Simulation summary

[PBEsol] Cr4CdMgSe8 (F-43m), spins ferromagnetic: net spin moment = 0.86 μB/atom
[r²SCAN] MnRb2S2 (Ibam) (remark: not the ground state): net spin moment = 1.00 μB/atom
[r²SCAN] FeVN2 (P-4m2), -1% uniaxial strain along [100]: net spin moment = 0.76 μB/atom
[PBE] CuNi2Co (P4mm), -3% biaxial strain in the (001) plane: net spin moment = 0.64 μB/atom
[LDA] Ba2FeVO6 (Pmm2), -2.4% uniaxial strain along [100], other dimensions held: net spin moment = 0.37 μB/atom
[PBEsol] Ru3Pd3GeSi2 (P-6): net spin moment = 0.03 μB/atom
[RPBE] CrTaN2 (Pmm2), on the lattice of TaWN2: net spin moment = 0.23 μB/atom
[PBEsol] FeAlO3 (R32), at 6 GPa: net spin moment = 0.00 μB/atom; vs experiment: FeAlO3 (orthorhombic, Pna21) at ambient pressure: saturation moment per atom 0.08 μB (powder, approximate, spontaneous magnetization per Fe)
[PBEsol] face-centered cubic Co: net spin moment = 1.65 μB/atom; vs experiment: net moment 1.75 μB/atom (extrapolated to 0 K, by extrapolation from cubic alloys)
[LDA] Mn6AgZnN2 (P4/mmm), +2% uniaxial strain along [110]: net spin moment = 0.88 μB/atom
[PBE+U] GdBeKF6 (P21/m): net spin moment = 0.78 μB/atom
[r²SCAN] Ni2Rb3KO4 (Amm2), +2.4% biaxial strain in the (001) plane: net spin moment = 0.40 μB/atom